Calculated properties

Crystal	Space group	Theory	Average volume per atom [Å³/atom]	measured
VZnLa₂O₆	#148	r2SCAN	12.0	-
LaMgNO	#29	r2SCAN+D3(BJ)-ATM	15.5	-
ZnCd₄S₄Te	#5	Stillinger-Weber (force field)	25.3	-
GaCu₃	#59	PBEsol	12.2	-
LaBi3In4O12	Pm	r2SCAN	13.9	-
AlMo	#227	SevenNet-l3i5 (machine-learned potential)	15.3	-
Pd₈Mn	#139	SevenNet-0 (machine-learned potential)	15.3	-
ZrGeSeTe3	Cmc21	rVV10	30.1	-
antiferrodistortive TiSrO₃	-	MACE-MPA-0 (machine-learned potential)	12.2	volume 11.84 Å³/atom (diffraction)
FeCrRe₈Si₆	#121	PBEsol	13.0	-
Mn3Ni	P63/mmc	PBEsol	10.2	-
CrAs₂	#36	PET-OMat-S (machine-learned potential)	15.4	-